DFT results

| formula | symmetry | case | method | remark | result | measured |
|---|---|---|---|---|---|---|
| AuZn5 | Cmmm | - | AM05 | - | density of states within about 0.2 eV of the Fermi level 0.276 states/eV per atom | - |
| YTiCu6 | Pmm2, No. 25 | - | PBEsol | - | density of states within about 0.2 eV of the Fermi level 0.625 states/eV per atom; shear modulus (Hill average) 39.20 GPa; Young's modulus (Hill average) 105.9 GPa; Poisson's ratio (Hill average) 0.351; longitudinal speed of sound in a polycrystal 4.720 km/s; transverse speed of sound in a polycrystal 2.262 km/s | - |
| PuIr3B2 | P6/mmm | +1.6% biaxial strain in the (0001) plane | r2SCAN+SOC | - | density of states within about 0.2 eV of the Fermi level 0.553 states/eV per atom; largest spin moment on one atom 5.153 μB; largest orbital moment on one atom, in size 1.600 μB | - |
| CuTi4Al5 | P4/mmm, No. 123 | +0.75% shear, axes [001] and [110] | HSE06 | - | density of states within about 0.2 eV of the Fermi level 0.484 states/eV per atom; energy relative to the unstrained cell 0.328 meV/atom; shear stress 0.917 GPa | - |
| TiWCSi | R3m | - | N12-SX | - | density of states within about 0.2 eV of the Fermi level 0.566 states/eV per atom; mean Fermi velocity 4.790 10⁵ m/s | - |
| ZrCoAs | P4/nmm, No. 129 | - | HISS | - | density of states within about 0.2 eV of the Fermi level 0.255 states/eV per atom | - |
| L12 Fe3Ga | Pm-3m, No. 221 | 120° magnetically ordered state | PBEsol | - | density of states within about 0.2 eV of the Fermi level 1.340 states/eV per atom; mean Fermi velocity 1.258 10⁵ m/s; largest spin moment on one atom 1.933 μB; energy relative to the parallel start 244.6 meV per Fe atom | Fe3Ga (Fm-3m): ordered moment = 2.5 μB (for Fe) |
| ScCoC2 | P4/nmm, No. 129 | - | PBEsol | - | density of states within about 0.2 eV of the Fermi level 0.174 states/eV per atom | - |
| SrCoSb | P6_3/mmc, No. 194 | at the lattice parameters of SrPdSb | PBEsol | - | density of states within about 0.2 eV of the Fermi level 1.671 states/eV per atom; spin polarisation near the Fermi level -76.09 %; shear modulus (Hill average) 23.31 GPa; Young's modulus (Hill average) 58.13 GPa; elastic constant C11 78.06 GPa; elastic constant C12 24.70 GPa | - |
| Co3Pt2Pd2Ni | P-4m2, No. 115 | - | revTPSS | - | density of states within about 0.2 eV of the Fermi level 1.106 states/eV per atom; spin polarisation near the Fermi level -65.18 %; largest spin moment on one atom 1.991 μB | - |
| CeGa | R-3m, No. 166 | - | OFR2 | - | density of states within about 0.2 eV of the Fermi level 1.146 states/eV per atom; mean Fermi velocity 3.826 10⁵ m/s | - |
| CuAl2-type AgIn2 | - | - | optB88-vdW | - | density of states within about 0.2 eV of the Fermi level 0.408 states/eV per atom | - |
| Sc4TiAsTe2 | P2/m, No. 10 | - | HSE06 | not the ground state | density of states within about 0.2 eV of the Fermi level 0.346 states/eV per atom; spin polarisation near the Fermi level -12.74 %; shear modulus (Hill average) 27.06 GPa; Young's modulus (Hill average) 70.47 GPa; largest spin moment on one atom 1.877 μB; Poisson's ratio (Hill average) 0.302 | - |
| VS2 (vanadium disulfide) | R-3m, No. 166 | - | rVV10 | not the ground state; doubtful | density of states within about 0.2 eV of the Fermi level 0.769 states/eV per atom; mean Fermi velocity 2.907 10⁵ m/s | - |
| Fe5Ga2Al | I4/mmm | no spin | PBEsol | - | density of states within about 0.2 eV of the Fermi level 1.597 states/eV per atom; energy relative to the ferromagnetic start 121.2 meV per Fe atom | - |
| Bi2AsSeCl | I-4m2, No. 119 | - | WC | - | density of states within about 0.2 eV of the Fermi level 0.109 states/eV per atom | - |